formula  symmetry  case  method  remark  total magnetic moment per atom [μB per atom]  experiment
Pt$_{2}$FeVO$_{6}$  No. 15  -  PBE+U  -  0.00  -
Mg$_{9}$GdPb$_{4}$  No. 140  -  PBE+U  -  0.56  -
Sr2RuHfO6  P4/mmm  at 8 gigapascals  LAK  -  0.20  -
TiCrB  P-62m  -  rev-vdW-DF2  -  0.23  -
RbCuAlN$_{2}$  No. 115  -1% isotropic strain within the (001) plane  LDA  -  0.18  -
CdCl2-type CoCl$_{2}$  -  +1.6% uniaxial strain parallel to [11-20]  LDA  -  1.00  -
Co$_{6}$TiSiGe$_{5}$  No. 183  -  LDA (VWN)  -  0.00  -
RuCu$_{2}$  No. 225  -  PBEsol  -  0.58  -
V$_{2}$OsP$_{2}$  No. 58  -  PBE  -  0.00  -
K2Co3ZrF12  R-3m  -  PBE+U  -  0.17  -
SbFeO3  R3m  +4.5% uniaxial strain along [1-100], other dimensions held  LDA  -  0.51  -
TmZrSb  I4/mmm  +3.6% uniaxial strain along [110], other dimensions held  PBEsol  -  0.43  -
Heusler MnPd2Sb  Fm-3m  -  LDA  -  1.05  saturation moment per atom 1.1 μB (powder)
NaHgNiF$_{6}$  No. 163  -  r2SCAN  -  0.00  -
Ta$_{3}$VC$_{4}$  No. 221  in the Hf$_{3}$VC$_{4}$ lattice  WC  doubtful  0.00  -
Gd$_{3}$Mn$_{4}$Co$_{7}$B$_{4}$  No. 65  -  PBE+U  -  0.44  -
FeCoNi$_{2}$  No. 25  +1.2% isotropic strain within the (100) plane  PBEsol  -  1.38  -
FeAu$_{2}$Ni  No. 123  -  WC  -  0.80  -
V$_{3}$Ag$_{2}$GaO$_{8}$  No. 12  -  r2SCAN  -  0.29  -
Fe$_{2}$CoPt$_{2}$Ru$_{3}$  No. 25  -  PBE  -  0.75  -
NbV$_{4}$GaSn$_{2}$  No. 140  -  PBE  -  0.00  -
Mn2ZnS3  C2/c  -  r2SCAN  not the ground state  1.65  -
MnIr$_{2}$Au  No. 25  -  r2SCAN  not the ground state  0.81  -
Ca$_{2}$MoFeSi$_{2}$  No. 115  external pressure of 6 GPa  PBEsol  -  0.38  -
NiAgIn  No. 194  in the NiCuIn lattice  WC  -  0.00  -
PtMn$_{3}$  No. 221  -  PBEsol  not the ground state  0.49  -
FeNbSe$_{4}$  No. 187  -1.2% isotropic strain within the (0001) plane  r2SCAN  -  0.30  -
K7CrSb4  Pmn21  -  PBE  -  0.08  -
NiCo$_{5}$Pd$_{2}$  No. 156  -  r2SCAN  -  1.28  -
CeBiSe$_{2}$Cl$_{2}$  No. 99  -  LDA (VWN)  -  0.14  -
Ba$_{4}$Cr$_{6}$WO$_{16}$  No. 42  -  r2SCAN  -  0.00  -
VAu4  I4/m  -2.4% biaxial strain in the (110) plane  PBEsol  -  0.38  unstrained VAu4 (I4/m): saturation moment per atom 0.2 μB (0 K, approximate value, ordered alloy)